Simulation summary

Calculations on BaCrS2 [P4/nmm] (spins parallel) with mBEEF yield a net magnetic moment of 1.00 μB/atom.
Calculations on C10H6Br2AgI4N2 [P-1] (at 1 GPa) with r2SCAN+D3(BJ)-ATM yield a volume of 17.1 Å³/atom.
With MACE-MPA-0 (machine-learned potential), we obtain for intermetallic TaCoCu2Al4 [P4/mmm] (remark: doubtful: it relaxed to a cell whose proportions differ from the given one's by over 8%) a volume of 13.8 Å³/atom.
Calculations on ScAl6BN8 [P3m1] with HSE06 yield a mean electron effective mass of 1.23 m_e.
With r2SCAN, we obtain for VSe (vanadium monoselenide) [P6_3/mmc] (under uniaxial strain of +2.4% in the [1-100] direction, other dimensions fixed) (remark: not the ground state) a net magnetic moment of 1.50 μB/atom.
With HSE06, we obtain for ordered Mg0.4Hg0.6Te [I-4m2] (biaxially strained by +1.6% in the (001) plane) a strain normal to the (001) plane of -2.164 %.
Calculations on Co2FeSi [Fm-3m] with HSEsol yield a density of states within about 0.2 eV of the Fermi level of 0.113 states/eV per atom, a spin polarisation near the Fermi level of 100 %, a shear modulus (Hill average) of 137.0 GPa, a Young's modulus (Hill average) of 345.1 GPa, an elastic constant C11 of 371.5 GPa and an elastic constant C12 of 172.8 GPa.
With r2SCAN, we obtain for Sr2GeF8 [C2/m] a volume of 14.8 Å³/atom.
Calculations on B4C4CaSr [P4/nbm] with MVS (remark: doubtful) yield a hole mass (harmonic mean over directions) of 0.718 m_e.
With r2SCAN, we obtain for ordered Si0.5Ge0.375Sn0.125 [Amm2] (under an applied pressure of 1 GPa) (remark: doubtful: the gap is so narrow that the bands may be crossed or inverted) a calculated band gap of 0.13 eV.
Calculations on CsIn3 [I-4m2] (-1.5% uniaxial strain along [001]) with PET-OMAD-S (machine-learned potential) yield a volume of 34.4 Å³/atom. Experimentally, unstrained CsIn3 (I-4m2) has a volume of 34.77 Å³/atom (diffraction).
Calculations on ordered Ge1.5Si1.5N4 [R3] (+1.5% [0001] uniaxial strain) with r2SCAN yield a calculated band gap of 3.44 eV.